Formula  Symmetry  Case  experiment  Functional  Result
Al7NP3As3  R3m  -  -  HSE06  calculated E_g (direct) 0.974 eV
CuAu-ordered AlCuSe2  -  -  AlCuSe2 (I-42d): band gap = 2.61 eV (diffuse reflectance)  TASK  calculated E_g (direct) 2.560 eV
monoclinic NbLuS4  #15  -  -  B3LYP+SOC  calculated E_g (direct) 1.687 eV
Li2LaYSe4  P2/m  -  -  DD-PBE0  calculated E_g (direct) 2.623 eV
rhombohedral ordered Mg0.5Zn0.5S  #166  -  -  PBEsol  calculated E_g (direct) 2.315 eV
orthorhombic SnCs2BrCl3I2  #42  under biaxial strain of +2% in the (100) plane  -  DD-RSH-CAM  calculated E_g (direct) 3.446 eV
Ba2CuAgCd2S5  Cm  +1.5% biaxial strain in the (001) plane  -  WC  calculated E_g (direct) 0.942 eV
In2Al2AsSb3  R3m  -  -  HISS+SOC  calculated E_g (direct) 0.389 eV
CsNa2Bi  Pmmn  -1.5% uniaxial strain along [010], other dimensions held  -  HSE12s  calculated E_g (direct) 0.500 eV
orthorhombic ordered Zn0.5Cd0.5Se  #26  -  Zn0.5Cd0.5Se (alloy, F-43m): band gap = 2.1 eV (experimental value quoted from Adachi's 2009 compilation)  HSE06  calculated E_g (direct) 1.833 eV
monoclinic KSbTe2  #15  -  -  HSE06  calculated E_g (direct) 1.570 eV
K2Li2PtO4  C2/m  +1% uniaxial strain along [001]  -  HSE06  calculated E_g (direct) 3.325 eV; E_strained − E_unstrained 0.344 meV/atom; σ (uniaxial, tension positive) 0.897 GPa
cubic ordered Ga0.25Al0.75N  #215  -  Ga0.25Al0.75N (alloy, P63mc): band gap = 5.2 eV (film, doped, 295 K, photoluminescence)  evGW0@r2SCAN  calculated E_g (direct) 5.112 eV
monoclinic RhBiI6  #5  uniaxial strain ∥ [100]: -1.5%  -  AK13  calculated E_g (direct) 1.582 eV
monoclinic TiSiO4  #13  -  -  HSE06  calculated E_g (direct) 4.274 eV
orthorhombic Cd3MgSeTe3  #25  uniaxial strain ∥ [010]: +1%  -  PBEsol  calculated E_g (direct) 0.839 eV
RbGeSbBr6  P312  -  -  r2SCAN+D3(BJ)-ATM  calculated E_g (direct) 2.995 eV
CsBrCl2  R-3m  -  -  evGW0@r2SCAN  calculated E_g (direct) 5.929 eV
monoclinic ordered In0.8Ga0.2N  #12  with the lattice vectors of Sc4GaN5  In0.8Ga0.2N (alloy, P63mc): band gap = 0.98 eV (film, 10 K, photoluminescence)  HSE06  calculated E_g (direct) 2.251 eV
trigonal IrRbTe2  #164  -  -  r2SCAN  calculated E_g (direct) 1.363 eV
tetragonal Bi3S3O2  #139  under biaxial strain of +2.4% in the (001) plane  -  HSE06+D3(BJ)  calculated E_g (direct) 0.749 eV; E_strained − E_unstrained 15.00 meV/atom; half-trace of the in-plane stress tensor (compression negative) 4.894 GPa
rhombohedral ZrSHCl  #160  -  -  HSE06+D3(BJ)  calculated E_g (direct) 3.135 eV; harmonic mean of the directional hole effective masses 0.830 m₀; G_VRH 34.55 GPa; aggregate Young's modulus Y (VRH) 85.70 GPa; elastic tensor component C11 196.8 GPa; elastic tensor component C12 52.30 GPa
tetragonal HgBeS2  #115  uniaxial strain ∥ [001]: -0.75%  -  DD-RSH-CAM  calculated E_g (direct) 2.321 eV
cubic C  #227  under biaxial strain of +3% in the (110) plane  unstrained C (Fd-3m): smallest direct gap = 7.3 eV (ultraviolet reflectance with Kramers-Kronig analysis)  GFN1-xTB (tight binding)  calculated E_g (direct) 5.174 eV